DFT results

crystal  space group  system  functional  result  experiment
rock-salt LiBr  Fm-3m  -  DFT-PBEsol  ν_H 0.229; polycrystalline longitudinal elastic wave velocity v_l 3.871 km/s; polycrystalline shear wave velocity 2.294 km/s; elastic Debye temperature θ_D 279.7 K  Poisson's ratio 0.259 (rock salt, 300 K, Hill average of single-crystal elastic constants, ultrasonic pulse), longitudinal speed of sound 3.62 km/s (at 298 K), transverse speed of sound 2.059 km/s (rock salt, 300 K, Hill average of single-crystal elastic constants, ultrasonic pulse), Debye temperature 249 K (NaCl structure, 298 K, from elastic constants)
B2 IrAl  Pm-3m  -  DFT-PBE  ν_H 0.328; polycrystalline longitudinal elastic wave velocity v_l 5.130 km/s; polycrystalline shear wave velocity 2.595 km/s; elastic Debye temperature θ_D 361.8 K  -
rock-salt rubidium bromide  -  -  DFT-PBEsol  ν_H 0.286; polycrystalline longitudinal elastic wave velocity v_l 2.603 km/s; polycrystalline shear wave velocity 1.425 km/s; elastic Debye temperature θ_D 138.2 K  Poisson's ratio 0.298 (rock salt, single crystal, 295 K, Hill average of single-crystal constants, ultrasonic pulse), longitudinal speed of sound 2.58 km/s (298 K), transverse speed of sound 1.4 km/s (at 298 K), Debye temperature 131 K (calorimetric, limit T to 0 K)
zinc-blende gallium arsenide  F-43m  under 8 GPa pressure  DFT-PBEsol  ν_H 0.309; polycrystalline longitudinal elastic wave velocity v_l 5.336 km/s; polycrystalline shear wave velocity 2.805 km/s; elastic Debye temperature θ_D 340.3 K  GaAs (F-43m) at ambient pressure: Poisson's ratio 0.24, longitudinal speed of sound 5.24 km/s, transverse speed of sound 3.35 km/s (300 K), Debye temperature 344 K (0 K)
inverse perovskite NSbSr3  -  -  DFT-PBEsol  ν_H 0.177; polycrystalline longitudinal elastic wave velocity v_l 4.651 km/s; polycrystalline shear wave velocity 2.913 km/s; elastic Debye temperature θ_D 318.4 K  -
tetragonal ordered Mg0.5Zn0.5O  P-4m2  +0.8% (100) biaxial strain  DFT-PBEsol  ν_H 0.350; polycrystalline longitudinal elastic wave velocity v_l 6.605 km/s; polycrystalline shear wave velocity 3.173 km/s; elastic Debye temperature θ_D 465.1 K  -
cubic AlAu2Hf  Fm-3m  -  DFT-PBEsol  ν_H 0.424; polycrystalline longitudinal elastic wave velocity v_l 3.685 km/s; polycrystalline shear wave velocity 1.336 km/s; elastic Debye temperature θ_D 174.2 K  -
B1 lead telluride  -  under 3 GPa pressure  DFT-PBEsol  ν_H 0.274; polycrystalline longitudinal elastic wave velocity v_l 3.362 km/s; polycrystalline shear wave velocity 1.877 km/s; elastic Debye temperature θ_D 196.9 K  PbTe (Fm-3m) at ambient pressure: Poisson's ratio 0.28 (300 K, from measured sound speeds, ultrasonic pulse-echo), transverse speed of sound 1559 m/s, Debye temperature 130 K (calorimetric, average over 20-260 K); PbTe (rock-salt, Fm-3m) at ambient pressure: longitudinal speed of sound 2910 m/s (ultrasonic)
cubic lithium antimonide  Fm-3m  -0.8% strain applied along the [110] axis  DFT-PBEsol  ν_H 0.179; polycrystalline longitudinal elastic wave velocity v_l 4.545 km/s; polycrystalline shear wave velocity 2.843 km/s; elastic Debye temperature θ_D 362.7 K  -
rock-salt lutetium nitride  -  -  DFT-PBEsol  ν_H 0.176; polycrystalline longitudinal elastic wave velocity v_l 5.692 km/s; polycrystalline shear wave velocity 3.569 km/s; elastic Debye temperature θ_D 496.9 K  -
zinc-blende GaP  F-43m  -  DFT-PBEsol  ν_H 0.239; polycrystalline longitudinal elastic wave velocity v_l 6.125 km/s; polycrystalline shear wave velocity 3.587 km/s; elastic Debye temperature θ_D 435.6 K  Poisson's ratio 0.244 (isotropic average of measured elastic constants), longitudinal speed of sound 6.32 km/s (298 K), transverse speed of sound 3.75 km/s, Debye temperature 446 K (300 K)
monoclinic Mo2NbTi  P2/m  -  DFT-r2SCAN  ν_H 0.368; polycrystalline longitudinal elastic wave velocity v_l 5.728 km/s; polycrystalline shear wave velocity 2.617 km/s; elastic Debye temperature θ_D 346.6 K  -
cubic AlBTi3  Pm-3m  -  DFT-PBEsol  ν_H 0.196; polycrystalline longitudinal elastic wave velocity v_l 8.338 km/s; polycrystalline shear wave velocity 5.129 km/s; elastic Debye temperature θ_D 681.0 K  -
rock-salt potassium fluoride  -  under 15 GPa pressure  DFT-PBE  ν_H 0.386  KF (Fm-3m) at ambient pressure: Poisson's ratio 0.28
rock-salt potassium bromide  Fm-3m  -  DFT-PBEsol  ν_H 0.276; polycrystalline longitudinal elastic wave velocity v_l 3.069 km/s; polycrystalline shear wave velocity 1.706 km/s; elastic Debye temperature θ_D 172.6 K  Poisson's ratio 0.28 (polycrystal, 298 K), longitudinal speed of sound 3.08 km/s (298 K), transverse speed of sound 1.7 km/s (at 298 K), Debye temperature 177 K (calorimetric, low-temperature limit)
C  Fd-3m  at 3 GPa  DFT-PBE  ν_H 0.075; polycrystalline longitudinal elastic wave velocity v_l 18.02 km/s; polycrystalline shear wave velocity 12.21 km/s; elastic Debye temperature θ_D 2227 K  C (diamond, Fd-3m) at ambient pressure: Poisson's ratio 0.07 (298 K), longitudinal speed of sound 17.5 km/s, transverse speed of sound 12300 m/s, Debye temperature 1860 K (approximate)